Crystal & Space group & Functional & Result & measured \\
\hline
YGa$_2$ & P6/mmm & PBE+D3 & cell parameter a 4.185 Å; cell length c 4.018 Å & a = 4.2, c = 4.1 Å \\
Mg$_2$Cu & Fddd & DFT-PBE & cell parameter a 5.278 Å; unit cell dimension b 9.045 Å; cell length c 18.324 Å & a = 5.29, c = 18.33 Å (on the paper's own axes) \\
corundum-type Mg$_4$Ta$_2$O$_9$ & - & r2SCAN+D3 & cell parameter a 5.138 Å; cell length c 13.975 Å & a = 5.161, c = 14.043 Å \\
D022 TaAl$_3$ & I4/mmm & vdW-DF3-opt2 & cell parameter a 3.841 Å; cell length c 8.533 Å & a = 3.84 Å (tI8) \\
monoclinic CrCl$_3$ & - & DFT-r2SCAN & cell parameter a 6.015 Å; unit cell dimension b 10.416 Å; cell length c 6.359 Å; lattice angle β 107.76 ° & a = 5.96, b = 10.319, c = 6.116 Å (monoclinic, powder, 293 K, neutron diffraction, on the paper's own axes) \\
Ta$_2$NiS$_5$ & Cmcm & OFR2 & cell parameter a 3.401 Å; unit cell dimension b 12.513 Å; cell length c 15.062 Å & a = 3.415, b = 12.146, c = 15.097 Å (orthorhombic, earlier experimental structure determination, on the paper's own axes) \\
Li2WO4 & R-3 & vdW-DF-cx & cell parameter a 14.454 Å; cell length c 9.656 Å & a = 14.376, c = 9.616 Å (powder X-ray diffraction) \\
thiospinel CuRh$_2$S$_4$ & - & HSE06+D3 & cell parameter a 9.677 Å & a = 9.791 Å (diffraction) \\
NaCl-type RbBr & - & vdW-DF2 & cell parameter a 7.005 Å & a = 6.854 Å (298 K) \\
hexagonal La$_2$O$_2$S & P$\bar{3}$m1 & DFT (LDA) & cell parameter a 3.987 Å; cell length c 6.823 Å & a = 4.062, c = 6.943 Å (hexagonal) \\
tetragonal CeRu2Si2 & I4/mmm & vdW-DF2 & cell parameter a 4.317 Å; cell length c 9.995 Å & a = 4.185, c = 9.794 Å (diffraction) \\
γ-TiAl & P4/mmm & revPBE & cell parameter a 2.841 Å; cell length c 4.096 Å & TiAl (tetragonal P4/mmm): a = 2.826, c = 4.074 Å (phase in multiphase Dy-doped Ti-Al alloy, XRD Rietveld refinement) \\
fcc Ag & - & B3LYP & cell parameter a 4.229 Å & a = 4.08 Å (photographic X-ray diffraction) \\
SnGeS$_3$ & P2$_1$/c & DFT-PBEsol & cell parameter a 7.222 Å; unit cell dimension b 10.040 Å; cell length c 6.826 Å; lattice angle β 105.14 ° & b = 10.22, c = 6.873 Å (on the paper's own axes) \\
eskolaite (Cr$_2$O$_3$) & - & DFT (LDA) & cell parameter a 4.720 Å; cell length c 13.778 Å & a = 4.96, c = 13.59 Å (corundum) \\
Er & P6$_3$/mmc & OFR2 & cell parameter a 3.549 Å; cell length c 5.499 Å & a = 3.559, c = 5.592 Å (hcp, 293 K) \\